caoxite (CaC2O4·3H2O): theory against experiment

### Volume
| source | value | notes |
|---|---|---|
| experiment | 10.11 Å³/atom | diffraction |
| experiment | 10.15 Å³/atom | diffraction |
| r²SCAN+rVV10 | 9.64 Å³/atom | calculated |